Calculated properties

Cd4Si3GeN8 in P1 by SevenNet-0+D3(BJ) (machine-learned potential) → cell volume per atom 12.3 Å^3/atom
MgZn2O3 in Cm, Cm order with 39% unlike pairs by MACE-MPA-0+D3(BJ) (machine-learned potential) → cell volume per atom 12.1 Å^3/atom
WMoC2 in R-3m by PET-OMat-S (machine-learned potential) → cell volume per atom 10.5 Å^3/atom
CoNiSi2 in Pmn21, -1.5% biaxial strain in the (100) plane by SevenNet-l3i5 (machine-learned potential) (remark: doubtful: it relaxed to a cell whose proportions differ from the given one's by over 8%) → cell volume per atom 11.9 Å^3/atom
MnWCoNi in Fmmm, -0.75% biaxial strain in the (001) plane by DFT (LDA) → cell volume per atom 11.1 Å^3/atom
HfTiV2O8 in Cm, -1.2% biaxial strain in the (010) plane by PET-OMat-S (machine-learned potential) → cell volume per atom 12.1 Å^3/atom
HfNbGe2Si2 in C2, -0.5% uniaxial strain along [010] by PET-OMat-S (machine-learned potential) → cell volume per atom 16.2 Å^3/atom
ScTaPt2Ga2 in Pmc21 by DFT-PBEsol → cell volume per atom 16.1 Å^3/atom
W2CoNi in Pmmm by SevenNet-l3i5 (machine-learned potential) → cell volume per atom 13.1 Å^3/atom
Ga2Al3As5 in R3m by PET-MAD-S 1.6 (machine-learned potential) → cell volume per atom 22.9 Å^3/atom
β-ZrNCl, -1.5% biaxial strain in the (0001) plane by r2SCAN+D3(BJ) → cell volume per atom 16.9 Å^3/atom [experimental value: unstrained ZrNCl (R-3m): volume = 17.29 Å³/atom (diffraction)]
IrCu in C2/m by SevenNet-l3i5 (machine-learned potential) → cell volume per atom 14.2 Å^3/atom